First-principles data

HSE06 hybrid DFT gives Cu2CaGeTe4 (space group I-42m) a theoretical smallest direct gap of 1.604 eV.
GGA-PBEsol gives Rb2MgZnSTe2 (space group Cm) a volume of 31.8 Å³ per atom.
GGA-PBEsol gives monteponite (cadmium(II) oxide) ((001) plane strained biaxially by -1.6%) a density of states within about 0.2 eV of the Fermi level of 0.154 states/eV per atom, a mean Fermi velocity of 2.382 10⁵ m/s, an energy relative to the unstrained cell of 4.973 meV/atom and a mean in-plane stress, positive in tension of -3.886 GPa.
BEEF-vdW predicts that ZrHfN₂O (space group I4mm) has a lowest optical phonon at the zone centre (negative if imaginary) of 169.2 cm⁻¹.
SevenNet-l3i5 (machine-learned potential) predicts that PtNb₂Ta₂ (space group Cm) (uniaxial [010] strain of +3.6%) (remark: without LO-TO splitting) has a highest zone-center phonon frequency of 177 cm⁻¹.
GGA-PBEsol predicts that Ag₃Cs₂H₅ (space group C2/m) (remark: without LO-TO splitting) has a highest zone-center phonon frequency of 1470 cm⁻¹.
rev-vdW-DF2 predicts that AlBN₂ (space group Pm) has a volume of 9.6 Å³ per atom.
GGA-PBEsol predicts that strontium hafnium oxide (SrHfO₃) (space group Cmcm) has a lowest optical phonon at the zone centre (negative if imaginary) of -79.19 cm⁻¹, a mean electronic relative permittivity of 4.479 and a long-wavelength refractive index (mean over directions) of 2.116.
PET-OMAD-S (machine-learned potential) gives ordered MgSe₀.₅Te₀.₅ (space group R-3m) a shear modulus (Hill average) of 34.99 GPa, a Young's modulus (Hill average) of 86.37 GPa, an elastic constant C11 of 97.38 GPa, an elastic constant C12 of 30.67 GPa, an elastic constant C13 of 33.21 GPa and an elastic constant C33 of 98.92 GPa.
HSE06 hybrid DFT predicts that SnMgPb₃Te₅ (space group R3m) (remark: doubtful: it includes the strain energy of another functional's geometry) has a formation energy of -0.51 eV per atom.
PET-OMAD-S (machine-learned potential) predicts that SrMgRh2N2 (space group P4/mmm) (remark: without LO-TO splitting) has a highest zone-center phonon frequency of 802 cm⁻¹.
HSE06 hybrid DFT gives Zn₂Li₂AsP (space group Cm) a theoretical band gap of 1.71 eV.
r2SCAN+D3(BJ) predicts that ScLiI₄ (space group P2/m) has a theoretical smallest direct gap of 1.835 eV.
PET-OMat-S (machine-learned potential) predicts that RhV₂Si₂ (space group P4/mbm) has a bulk modulus of 173 GPa.
HSE06 hybrid DFT gives WInN₃ (space group R3c) a theoretical smallest direct gap of 2.987 eV.
r2SCAN meta-GGA predicts that In₂YNaCl₆ (space group R3) (fixed NaScIn₂Cl₆ cell) has a lowest optical phonon at the zone centre (negative if imaginary) of 16.26 cm⁻¹, a mean electronic relative permittivity of 3.587, a long-wavelength refractive index (mean over directions) of 1.894 and a birefringence (extraordinary less ordinary index) of -0.029.
rVV10 predicts that Y₄Se₃SCl₄ (space group Fmm2) (under +1.5% shear between [100] and [001]) has a theoretical band gap of 2.28 eV.
GGA-PBEsol gives Ga₃AgSr₂ (space group P-6m2) a density of states within about 0.2 eV of the Fermi level of 0.644 states/eV per atom, a shear modulus (Hill average) of 20.90 GPa, a Young's modulus (Hill average) of 53.40 GPa, an elastic constant C11 of 97.72 GPa, an elastic constant C12 of 33.55 GPa and an elastic constant C13 of 35.60 GPa.
GGA-PBEsol predicts that InSc₂N₃ (space group P-3m1) (+1% [0001] uniaxial strain, lateral dimensions fixed) has an energy relative to the unstrained cell of 1.266 meV/atom and a uniaxial stress, positive in tension of 3.797 GPa.
HSE06 hybrid DFT predicts that GaCo₂Ru (space group Fm-3m) (fixed FeCo₂Ga cell) has a density of states within about 0.2 eV of the Fermi level of 0.233 states/eV per atom, a spin polarisation near the Fermi level of 15.60 % and a largest spin moment on one atom of 1.809 μB.
HSEsol predicts that CuTi₂Ge (space group P4/mmm) ((001) plane strained biaxially by -0.5%) has a density of states within about 0.2 eV of the Fermi level of 0.672 states/eV per atom, a mean Fermi velocity of 3.455 10⁵ m/s, an energy relative to the unstrained cell of 0.438 meV/atom and a mean in-plane stress, positive in tension of -0.925 GPa.
SCAN+rVV10 gives Al2CO (space group I-42d) a hole mass (harmonic mean over directions) of 1.297 m_e and an energy relative to the R-3m structure of 30.24 meV/atom.
GGA-PBEsol gives wurtzite BP (space group P63mc) a mean lattice thermal conductivity at 300 K of 437.7 W/(m K), a lattice thermal conductivity across the c axis at 300 K of 465.6 W/(m K), a lattice thermal conductivity along the c axis at 300 K of 382.0 W/(m K) and a mean lattice thermal conductivity at 300 K with a single isotope of each element of 478.0 W/(m K). Experiment gives BP (F-43m) a thermal conductivity of 540 W/(m K) and a thermal conductivity of 350 W/(m K) (300 K). Experiment gives BP (cubic, F-43m) a thermal conductivity of 500 W/(m K) (298 K).
r2SCAN+SOC predicts that RhTa₄ (space group I4/m) has a volume of 17.1 Å³ per atom.